Simulation summary

SrCaMg4P2As2 (Cm); GGA-PBEsol; calculated energy gap 1.26 eV
cubic Ba2GaVO6 (Fm-3m, cubic), in the unit cell of Ba2GaTaO6; HSE; calculated energy gap 2.70 eV
trigonal SrCd2F6 (P-31m, trigonal); HSE; calculated energy gap 6.13 eV
Sr2YInAg2Se6 (Cm); HSE; calculated energy gap 1.27 eV
KZnSb (P-6m2); QSGW; calculated energy gap 1.61 eV
SrPb3Te4 (Cmmm); GGA-PBEsol; calculated energy gap 0.92 eV
tetragonal ordered Ge0.125Si0.875 (I-42m, tetragonal), +2% (001) biaxial strain; HSE; calculated energy gap 0.81 eV
beta-Al2TiO5, +1.5% (100) biaxial strain; TASK; calculated energy gap 3.90 eV
monoclinic K2Cd2STe2 (C2/m, monoclinic); HSE; calculated energy gap 2.36 eV
rhombohedral In7PAs6 (R3m, rhombohedral), under 8 GPa pressure; r²SCAN; calculated energy gap 0.76 eV
HfPt2Au (I4/mmm), +1% biaxial strain in the (001) plane, other dimensions held; r²SCAN; calculated energy gap 0.00 eV
rhombohedral AuSbSe2 (R-3m, rhombohedral); GGA-PBEsol; calculated energy gap 0.00 eV
CN (Pnnm), -0.5% uniaxial strain along [010]; r²SCAN; calculated energy gap 4.14 eV
trigonal NaAlS2 (P-3m1, trigonal); GW (G0W0 from HSE06); calculated energy gap 4.58 eV
monoclinic Na2LiI3Br6 (C2/m, monoclinic); EV93; calculated energy gap 1.42 eV
c-BAs, +1.5% axial strain in the [001] direction; DFT-LDA; calculated energy gap 0.98 eV; vs experiment: unstrained BAs (zincblende, F-43m): band gap = 1.83 eV (single crystal, UV-Vis transmission)